Within DFT-PBE, CaMnAsBi in I4/mmm (ε_biax = +4.5% in the (001) plane) is found to have a volume of 26 Å³/atom.

Cs2MnS2 in Ibam was studied in PET-OMat-S+D3(BJ) (machine-learned potential), where its volume equals 32 Å³/atom. As measured, it has a volume of 33.54 Å³/atom (diffraction).

γ-tin(IV) nitride was studied in vdW-DF-cx, where its volume equals 14 Å³/atom.

TlInSeTe in Ima2 (-1% biaxial strain in the (010) plane) was studied in DFT-PBEsol, where its volume equals 29 Å³/atom.

Within DFT-PBE, Tl2CO in P3m1 is found to have a volume of 19 Å³/atom.

Within WC, Ge2STe in Pm is found to have a volume of 25 Å³/atom.

Ti3AlC in Pm-3m was studied in SevenNet-0 (machine-learned potential), where its volume equals 15 Å³/atom.

Within PBE+D3(BJ), YLiH2F2 in R3m is found to have a volume of 12 Å³/atom.

KLaHfSnO6 in P4mm (ε_biax = +3.6% in the (001) plane) was studied in DFT-PBEsol, where its volume equals 14 Å³/atom.

Within GFN1-xTB (tight binding), spinel cadmium gallate (under uniaxial strain of +1% in the [110] direction) is found to have a volume of 12 Å³/atom.

Al4Te2SeS in P3m1 was studied in PBEsol+D3, where its volume equals 27 Å³/atom.

SnGeO4 in I41md (+3% biaxial strain in the (001) plane) was studied in revPBE+D3, where its volume equals 12 Å³/atom.